DFT results

## Ti5Fe4Au (space group P4/mmm)
TM results
volume: 13.4 Å^3/atom

## AlB2-type TaB₂
r²SCAN results
volume: 9.1 Å^3/atom
experiment: volume = 8.81 Å³/atom (diffraction)

## Ta₂Si₃ (space group C2/m, #12)
r²SCAN results
volume: 15.0 Å^3/atom

## CoPd (space group Pmma, #51), at 20 GPa
EAM (force field) results
volume: 12.0 Å^3/atom

## Hf₃TaAl₂C₂ (space group P3̄m1, #164)
GGA-PBEsol results
volume: 15.7 Å^3/atom

## SbAlCl₆ (space group C2/m, #12)
rev-vdW-DF2 results
volume: 29.2 Å^3/atom

## Li₇In (space group P1̄, #2)
HSE06 results
volume: 19.2 Å^3/atom

## AgInGa₅ (space group P4/mmm, #123), -1.2% equibiaxial strain in (110)
r²SCAN+SOC results
volume: 19.7 Å^3/atom

## Y₃Pt₂Ag₃ (space group P6̄2m, #189)
SevenNet-0 (machine-learned potential) results
volume: 22.5 Å^3/atom

## VNiSi (space group Pnma, #62)
PET-OMat-S (machine-learned potential) results
volume: 12.2 Å^3/atom

## UCuSb (space group P6₃/mmc, #194)
MACE-MPA-0 (machine-learned potential) results
volume: 19.9 Å^3/atom

## La₄SiGeBr₄ (space group P2/m, #10)
r²SCAN+D3(BJ) results
volume: 33.4 Å^3/atom

## Ca₂Sc₃O₆ (space group C2/m, #12)
MACE-MPA-0 (machine-learned potential) results
volume: 13.4 Å^3/atom

## rutile WO₂ (space group P4₂/mnm, #136), at 4.5 GPa
LDA results
volume: 10.7 Å^3/atom
experiment: WO2 (P21/c) at ambient pressure: volume = 11.09 Å³/atom (diffraction)

## Lu₃RuGa₂Zn₃ (space group P6̄2m, #189)
GGA-PBEsol results
volume: 18.1 Å^3/atom

## BaLaCoRuO₆ (space group I4̄, #82)
GGA-PBEsol results
volume: 12.2 Å^3/atom

## AgIn₂AsS₄ (space group Pmn2₁, #31)
GGA-PBEsol results
volume: 23.4 Å^3/atom

## ScSb (space group P6₃/mmc, #194), starting from the NiAs-type structure
GGA-PBEsol results
volume: 25.1 Å^3/atom
experiment: ScSb (Fm-3m): volume = 25.05 Å³/atom (diffraction)

## Cu3PSe4 (space group Pmn21)
PET-OMAD-S (machine-learned potential) results
volume: 19.9 Å^3/atom
experiment: volume = 20.45 Å³/atom (diffraction)

## Ca₃LaSe₄ (space group Cmmm, #65), ε_[010] = -2.25%, uniaxial
PET-OMAD-S (machine-learned potential) results
volume: 25.4 Å^3/atom

## Mn2Pd3Ni (space group C2/m)
r²SCAN results
volume: 14.2 Å^3/atom

## Ti₂NbCo₈Al (space group Fmmm, #69), +1% equibiaxial strain in (001)
GGA-PBEsol results
volume: 11.6 Å^3/atom

## TaCo (space group P2₁/m, #11)
HSE06 results
volume: 14.0 Å^3/atom

## Cd₂HgS₂Te (space group Cm, #8)
r²SCAN results
volume: 28.6 Å^3/atom

## Ca2Pd3AgGa4 (space group P-4m2)
MACE-MPA-0 (machine-learned potential) results
volume: 19.8 Å^3/atom

## Sn2Cd3Se2Te3 (space group Imm2)
GGA-PBEsol results
volume: 26.6 Å^3/atom

## O1-NiO2 (space group P-3m1)
rVV10 results
volume: 10.0 Å^3/atom

## FeMn (space group Pm3̄m, #221)
MEAM (force field) results
volume: 12.0 Å^3/atom

## VO₂ (space group Cmcm, #63), +0.75% equibiaxial strain in (001)
GGA-PBEsol results
volume: 11.6 Å^3/atom
experiment: unstrained VO2 (P21/c): volume = 9.84 Å³/atom (diffraction)

## C₅H₃BrN₂O₂ (space group P1, #1), at 4 GPa
PET-MAD-S 1.6+D3(BJ) (machine-learned potential) results
volume: 9.9 Å^3/atom

## 3R-LaCuO₂, -1.5% equibiaxial strain in (112̄0)
PET-MAD-S 1.6+D3(BJ) (machine-learned potential) results
volume: 17.5 Å^3/atom
experiment: unstrained LaCuO2 (R-3m): volume = 18.10 Å³/atom (diffraction)

## TaPtSe₄ (space group P3̄m1, #164), P3̄m1-ordered, unlike-pair fraction 0%
rev-vdW-DF2 results
volume: 22.2 Å^3/atom